Computed values

Within HISS+SOC, Zr$_2$Ge (No. 140) is found to have an elastic stiffness coefficient c$_{33}$ of 272.1 GPa, an elastic stiffness coefficient c$_{44}$ of 119.6 GPa, a Poisson's ratio from the Hill-averaged bulk and shear moduli of 0.194, a longitudinal wave velocity of the polycrystalline aggregate of 6.230 km/s, a polycrystalline transverse sound velocity of 3.839 km/s and a Debye characteristic temperature from elastic data of 465.9 K.

BaSbO2Cl (Cmcm) was studied in r2SCAN+D3(BJ)-ATM, where its theoretical E$_{gap}$ equals 3.4 eV.

Cr$_3$Rb$_3$SeS$_5$ (No. 8) was studied in DFT-PBEsol, where its K$_0$ equals 58 GPa.

Within PET-OMAD-S (machine-learned potential), ScYSrTe$_4$ (No. 10) (remark: without LO-TO splitting) is found to have a highest phonon wavenumber at q = 0 (without LO–TO splitting) of 219 cm⁻¹.

In2BiSe (R-3m) was studied in DFT (LDA), where its elastic stiffness coefficient c$_{13}$ equals 48.64 GPa, its elastic stiffness coefficient c$_{33}$ equals 76.69 GPa, its elastic stiffness coefficient c$_{44}$ equals 31.86 GPa, its Poisson's ratio from the Hill-averaged bulk and shear moduli equals 0.344, its longitudinal wave velocity of the polycrystalline aggregate equals 3.231 km/s and its polycrystalline transverse sound velocity equals 1.574 km/s.

Within MS-B86bl, CV$_2$ (No. 164) (+1.2% uniaxial strain along [11-20]) is found to have an average volume per atom of 11 Å³/atom. Experimentally, unstrained CV2 (Pbcn) has a volume of 10.99 Å³/atom (diffraction).

Al$_3$IrRh$_2$ (No. 123) was studied in DFT-PBEsol, where its ΔE$_f$ equals -1.0 eV per atom.

NiEuGe$_3$ (No. 107) was studied in DFT-HSE06, where its magnetic moment equals 1.4 μB per atom. When it is measured, the saturation moment per atom is 1.4 μB (BaNiSn3-type tetragonal, single crystal, in a saturating field, 1.8 K, single-crystal magnetisation).

WAlN$_3$ (No. 40) was studied in TASK, where its electron band mass equals 0.92 m0.

CuIrAg$_4$ (No. 97) (on the lattice of Mg4IrCu) was studied in DFT-r2SCAN, where its ρ$_{0λ}$ along c equals 18.77 10⁻¹⁶ Ω m².

Within LAK, YCdRbBr$_3$Cl$_3$ (No. 1) is found to have a theoretical E$_{gap}$ of 4.3 eV.

Within DFT-HSE06, ZnCdAt4 (P2221) (+1.8% shear strain between [010] and [001]) is found to have a theoretical min. direct gap of 2.667 eV, an elastic strain energy of 0.308 meV/atom and a τ of 0.120 GPa.

Ta$_2$TiSi$_6$ (No. 21) was studied in DFT-PBEsol, where its average volume per atom equals 14 Å³/atom.

Within HSE12, Sn$_2$TiSc$_3$N$_2$ (No. 156) is found to have a theoretical E$_{gap}$ of 0.0 eV.

Within DFT-PBEsol, Rh$_2$W (No. 71) is found to have a polycrystalline transverse sound velocity of 3.065 km/s and a Debye characteristic temperature from elastic data of 421.5 K.

Within N12, Cr$_2$SrC$_2$ (No. 139) (+1% biaxial strain in the (001) plane) is found to have a D(E) averaged from about 0.2 eV below to about 0.2 eV above E$_F$ of 0.894 states/eV per atom, a largest local magnetic moment (spin contribution) of 0.000 μ_B, an elastic strain energy of 1.941 meV/atom and a half-trace of the in-plane stress tensor (compression negative) of 2.688 GPa.